GGA-PBEsol run on monoclinic ZnSnO3 (001) (C2/m), t_film = 5.9 Å finished: mean nearest-neighbour distance = 1.930 Å, vertical distance between the film's topmost and bottommost nuclei = 4.712 Å, separation of the closest pair of atoms = 1.875 Å
PBE+D3(BJ) run on monoclinic Sb2Se25 (C2), middle dopant–dopant configuration (remark: doubtful: it includes the strain energy of another functional's geometry) finished: E(pair) − E(isolated defects) = -0.092 eV
GGA-PBEsol run on 3R-LaCuO2 finished: a-axis lattice constant = 3.819 Å, c lattice constant = 16.81 Å; vs measured: a = 3.83, c = 17.1 Å (diffraction)
GGA-PBE run on orthorhombic Zr2Ti2NbN5 (010) (Immm), t_film = 6.6 Å finished: WF = 2.6 eV
vdW-DF2 run on CdZnSe2 (P3m1), (11-20) surface, 6.2 Å film finished: ionization energy = 6.1 eV
SevenNet-0 (machine-learned potential) run on cuprite-type Ag2O (111), t_film = 8.1 Å finished: specific surface energy = 0.5 J m-2
GGA-PBEsol run on half-Heusler TiNiSn (F-43m), (110) surface, 8.3 Å film finished: specific surface energy = 2.1 J m-2
MEAM (force field) run on monoclinic CoNi2Al3 (010) (P21/m), t_film = 4.0 Å finished: specific surface energy = 1.4 J m-2
PET-OMat-S (machine-learned potential) run on orthorhombic Sc2In2AlN5 (Imm2), neutral nitrogen vacancy defect (site 1 of 5), 30-atom cell, chemical potentials of the pure elements finished: formation energy = 1.6 eV
GGA-PBE run on monoclinic Mg3ZnSe3S (Cm) finished: volume per atom = 25 Å³ per atom
GGA-PBE run on TaGe2, (0001) film, about 11 Å thick, with Si for the outermost Ge finished: WF = 4.3 eV
GGA-PBEsol run on TaSi2, (0001)-oriented film, about 9 Å thick, with aluminum in place of the outermost silicon finished: computed band-gap energy = 0.0 eV
r2SCAN+SOC run on orthorhombic Sc2GaN3 (Cmc21), cadmium substitutional on scandium, 1-in-12 replacement (remark: doubtful: it includes the strain energy of another functional's geometry) finished: ΔE_sub = 6.0 eV
r²SCAN run on monoclinic KH2N (P21/m) finished: volume per atom = 13 Å³ per atom; vs measured: volume = 13.86 Å³/atom (diffraction)
PBE+D3(BJ) run on orthorhombic Mo2S3Se (Pmn21), iron substitutional on molybdenum (next to 6 S), Fe doping level: 12.5% finished: a-axis lattice constant = 3.181 Å, lattice parameter b = 12.21 Å, c lattice constant = 5.501 Å, mean distance between the dopant and its 6 nearest neighbours = 2.333 Å, ΔV_atom/V_atom = -0.584 %
PBE+D3(BJ) run on FeS (P4/nmm), sheet, 1 layer finished: cleavage energy Ecl = 0.5 J m-2